DFT results

| compound | space group | case | measured | method | remark | result |
|---|---|---|---|---|---|---|
| Ga3AlN4 | Cm | - | - | the study of doping limits (r²SCAN, against HSE06's band edges) | - | n-type pinning energy below the CBM -0.84 eV; E_pin(p-type) − E_VBM 0.30 eV; lower of the n-type and p-type doping limits -0.84 eV |
| NaB3 | P4/mbm | Na-site vanadium | - | the study of a defect (r²SCAN, against HSE06's band edges) | - | defect formation energy E_f (E_F at midgap, most favorable chemical potentials) 3.19 eV; ΔH_f of the defect at E_F = E_VBM + E_g/2 on its energetically preferred site, in its most favorable growth limit 3.19 eV |
| (110) CsCl-type NdCd surface | - | - | - | r2SCAN meta-GGA | - | workfunction 3.3 eV |
| B33 ZrNi | Cmcm | - | cohesive energy = 5.88 eV per atom (B33 (CrB type)) | the RPA on formation and cohesion (on r²SCAN's orbitals) | - | atomisation energy per atom within the random phase approximation (RPA) 5.54 eV atom⁻¹ |
| ζ-Cu10Sn3 | P6_3/m | - | volume = 14.02 Å³/atom (diffraction) | r2SCAN meta-GGA | - | volume 14 Å³/atom |
| In2SeS2 | I4_1md | - | - | HSE06 hybrid DFT | - | computed bandgap 2.7 eV |
| FeIr5 | C2/m | - | - | r2SCAN meta-GGA | - | mass density 20.22 g/cm³; decomposition energy (negative if stable) 33 meV atom⁻¹; E_coh per atom 6.77 eV atom⁻¹; electronic DOS g(E_F) 0.79 per eV per atom |
| (10-10) In7Te10 surface | R32 | - | - | r2SCAN meta-GGA | perhaps lowered by a distortion | γ_surf 0.2 J m⁻² |
| ordered BeGeAs0.5P1.5 | C2 | - | - | HSE06 hybrid DFT | - | ΔE_f -0.3 eV atom⁻¹ |
| chalcopyrite BeSnP2 | - | - | - | an optimally tuned hybrid with spin-orbit coupling | - | computed bandgap 1.7 eV |
| Sr3Si2As4 | C2/c | element: Li | - | HSE06 hybrid DFT | - | average binding energy E_b of Li inserted into the lattice voids 0.11 eV; average Li intercalation voltage 0.11 V; volumetric strain ΔV/V_0 due to filling with Li 12.2 %; E_hull of the Li-filled phase (that phase excluded from the hull) 137 meV atom⁻¹; computed E_g after Li filling 1.05 eV |
| Ag2BeSnSe4 | I-4 | - | - | r²SCAN+rVV10 | - | ΔE_f -0.4 eV atom⁻¹ |
| SrNi4O8 | R-3m | start: r²SCAN+U | - | spin-polarised G0W0 from r²SCAN+U (with r²SCAN+U's spin-orbit coupling added) | - | onset of empty d states above the conduction band bottom in r2SCAN+U-based G0W0 with spin-orbit interaction 0.00 eV |
| (100) LaNi4Pt surface | F-43m | - | - | r2SCAN meta-GGA | on (100), O next to La, H to Ni and Pt | E_FS(H2O dissociation, adjacent fragments, r²SCAN) -1.97 eV |
| PbZrO3 | Pbam | - | - | G0W0 with spin-orbit coupling | - | computed bandgap 3.9 eV |
| CeNiB4 | I4/mmm | - | - | r²SCAN+rVV10 | - | bulk modulus K 202 GPa |